{"compound": "SbS2", "space_group": "No. 12", "system": "-0.5% biaxial strain in the (001) plane", "method": "HSE06+D3(BJ)", "remark": "without LO-TO splitting", "highest zone-center phonon [cm-1]": 517}
{"compound": "Zn4S2SeTe", "space_group": "R3m", "method": "r2SCAN", "remark": "without LO-TO splitting", "highest zone-center phonon [cm-1]": 331}
{"compound": "Mg2AgInS4", "space_group": "Cm", "method": "PBEsol", "remark": "without LO-TO splitting", "highest zone-center phonon [cm-1]": 380}
{"compound": "VN2S6", "space_group": "No. 146", "system": "+1.5% biaxial strain in the (0001) plane", "method": "r²SCAN+D3(BJ)", "remark": "without LO-TO splitting", "highest zone-center phonon [cm-1]": 752}
{"compound": "InSn", "space_group": "No. 123", "system": "+2% uniaxial strain along [100], other dimensions held", "method": "HSE06", "remark": "without LO-TO splitting", "highest zone-center phonon [cm-1]": 75}
{"compound": "LiInTe2", "space_group": "No. 164", "system": "-0.75% uniaxial strain along [11-20]", "method": "PBEsol", "remark": "without LO-TO splitting", "highest zone-center phonon [cm-1]": 250}
{"compound": "AgAuCl4", "space_group": "No. 15", "method": "r²SCAN+D3(BJ)", "remark": "without LO-TO splitting", "highest zone-center phonon [cm-1]": 349}
{"compound": "SiGe", "space_group": "No. 166", "method": "LDA", "remark": "without LO-TO splitting", "highest zone-center phonon [cm-1]": 494, "expt.": "Si0.5Ge0.5 (diamond-type random alloy, Fd-3m): highest zone-centre phonon 490 cm⁻¹ (film, 300 K, Raman scattering)"}
{"compound": "VMn3Sn2C2", "space_group": "No. 156", "system": "on the lattice of VMn3Ga2C2", "method": "r2SCAN", "remark": "without LO-TO splitting", "highest zone-center phonon [cm-1]": 692}
{"compound": "CdSnBiSb", "space_group": "No. 24", "method": "r2SCAN", "remark": "without LO-TO splitting", "highest zone-center phonon [cm-1]": 172}
{"compound": "Mg6SO3Se2", "space_group": "No. 1", "system": "+3% biaxial strain in the (100) plane, other dimensions held", "method": "r2SCAN", "remark": "without LO-TO splitting", "highest zone-center phonon [cm-1]": 509}
{"compound": "Zr2As", "space_group": "No. 129", "method": "MACE-MPA-0 (machine-learned potential)", "remark": "without LO-TO splitting", "highest zone-center phonon [cm-1]": 268}
{"compound": "BaBi2Te4", "space_group": "R-3m", "method": "LDA", "remark": "without LO-TO splitting", "highest zone-center phonon [cm-1]": 146}
{"compound": "TiZn2Si", "space_group": "P4/mmm", "system": "-2% biaxial strain in the (001) plane", "method": "HSEsol", "remark": "without LO-TO splitting", "highest zone-center phonon [cm-1]": 379}
{"compound": "InAu2Sb", "space_group": "No. 6", "system": "+0.75% uniaxial strain along [010]", "method": "HSE06", "remark": "doubtful: it relaxed to a cell whose proportions differ from the given one's by over 8%; without LO-TO splitting", "highest zone-center phonon [cm-1]": 140}
{"compound": "Sr2Ca2IBr7", "space_group": "No. 8", "method": "HSE06+D3(BJ)", "remark": "without LO-TO splitting", "highest zone-center phonon [cm-1]": 222}
{"compound": "ZrRu2In", "space_group": "No. 225", "method": "PET-OMat-S (machine-learned potential)", "remark": "without LO-TO splitting", "highest zone-center phonon [cm-1]": 182}
{"compound": "VWCuPt", "space_group": "Pmmm", "method": "HSE06", "remark": "without LO-TO splitting", "highest zone-center phonon [cm-1]": 242}
{"compound": "CdGaAsSe", "space_group": "R3m", "system": "on the lattice of CdGaAsS", "method": "MACE-MPA-0 (machine-learned potential)", "remark": "without LO-TO splitting", "highest zone-center phonon [cm-1]": 238}
{"compound": "Ba6PtAg", "space_group": "Amm2", "system": "on the lattice of Ca6PtAg", "method": "PBEsol", "remark": "without LO-TO splitting", "highest zone-center phonon [cm-1]": 120}
{"compound": "Al5P3BiSb", "space_group": "No. 160", "method": "PET-MAD-S 1.6 (machine-learned potential)", "remark": "without LO-TO splitting", "highest zone-center phonon [cm-1]": 449}
{"compound": "SiP", "space_group": "No. 160", "method": "r²SCAN+rVV10", "remark": "without LO-TO splitting", "highest zone-center phonon [cm-1]": 548, "expt.": "SiP (Cmc21): highest zone-centre phonon 554 cm⁻¹ (polarised Raman)"}
{"compound": "LiReCl6", "space_group": "No. 12", "method": "r²SCAN+rVV10", "remark": "without LO-TO splitting", "highest zone-center phonon [cm-1]": 379}
{"compound": "Ti4Ga3", "space_group": "P6/mmm", "method": "r2SCAN", "remark": "without LO-TO splitting", "highest zone-center phonon [cm-1]": 333}